| Compound | Symmetry | System | Theory | Calculated band gap [eV] | observed |
|---|---|---|---|---|---|
| Pt2NiAgAl6 | P3m1, trigonal | (11-20) surface, d_slab = 8.4 Å | HSE06 | 0.00 | - |
| Ru4Pt3 | I4/mmm, tetragonal | (110) surface, d_slab = 9.5 Å | HSE06 | 0.00 | - |
| LiBaP | P-6m2, hexagonal | (11-20) surface, d_slab = 8.7 Å | WC | 0.69 | - |
| TiAl | Pmma, orthorhombic | - | mBEEF | 0.00 | TiAl (P4/mmm): band gap = 0 eV (metallic, no gap) |
| MgAu6Zn5 | Immm | (001) surface, 6.6 Å film | HSE06 | 0.00 | - |
| Fe4PtPd2Ni3 | P4mm, tetragonal | (110) surface, d_slab = 3.7 Å | HSE06 | 0.00 | - |
| Ge4Si | I41/amd | - | PBEsol | 0.32 | Ge0.8Si0.2 (alloy, Fd-3m): band gap = 0.86 eV (single crystal) |
| Cs2MnBr6 | Fm-3m, cubic | (111) surface, d_slab = 12.2 Å | PBEsol+DMFT | 1.30 | - |
| Ag3Cu | P4/mmm, tetragonal | - | HSE03 | 0.00 | - |
| ordered BaPd3Ga0.5Al0.5 | R-3, rhombohedral | (11-20) surface, d_slab = 10.0 Å | HSE06 | 0.00 | - |
| In2Ga2BAs5 | R3m, rhombohedral | (11-20) surface, d_slab = 4.0 Å | r²SCAN+D3(BJ) | 1.82 | - |
| LaCrSe3 | Pnma, orthorhombic | - | SOGGA | 0.00 | - |
| MgAg2SiS4 | I-42m, tetragonal | - | HSEsol | 2.50 | - |
| Au3In4Sn2 | I-4m2 | (100) surface, 7.0 Å film | HSEsol | 0.00 | - |
| Zr3Se2 | I4/mmm | (100) surface, 7.3 Å film | TASK | 0.00 | - |
| CuInSn | R-3m, rhombohedral | (11-20) surface, d_slab = 6.7 Å | HSE06 | 0.00 | - |
| RhPtPd4 | C2/m, monoclinic | - | HSE06 | 0.00 | - |
| Cs2CoS2F | P-3m1 | - | GW (G₀W₀@PBEsol) | 1.39 | - |
| orthorhombic black P | - | - | vdW-DF2 | 0.43 | band gap = 0.33 eV (black phosphorus (orthorhombic), 4.4 K, scanning tunneling spectroscopy) |
| ilmenite-type MgTiO3 | - | - | r2SCAN | 4.03 | band gap = 3.7 eV (298 K) |
| MgScAu2 | P63/mmc, hexagonal | (11-20) surface, d_slab = 11.3 Å | PBEsol | 0.00 | - |
| LiCrSe2 | R-3m, rhombohedral | - | PBEsol+U | 0.55 | - |
| Mo4ReS8Se2 | Cm | - | HSE06+D3(BJ) | 0.00 | - |
| RbCdInCl6 | P312, trigonal | - | LDA | 3.38 | - |
| Sr2PdIn2 | C2/m, monoclinic | (001) surface, d_slab = 11.0 Å | r2SCAN | 0.00 | - |
| SrAgAl2Si | Imm2, orthorhombic | (010) surface, d_slab = 6.6 Å | HSE12s | 0.00 | - |
| CoNi3Cu4 | R3m, rhombohedral | (11-20) surface, d_slab = 3.7 Å | PBEsol | 0.00 | - |
| Hg2SnSiAs4 | I-4 | (100) surface, 12.0 Å film | HSE06 | 1.13 | - |
| PtNi2Cu5 | I4/mmm, tetragonal | - | r2SCAN | 0.00 | - |
| Pd5BiSe2 | I4/mmm | sheet, 3 layers | HSE06+D3(BJ) | 0.00 | - |
| SrPtO3 | Cmcm, orthorhombic | (110) surface, d_slab = 9.2 Å | HISS+SOC | 2.54 | - |
| TiWCoRu5Al4 | Pmm2, orthorhombic | - | BEEF-vdW | 0.00 | - |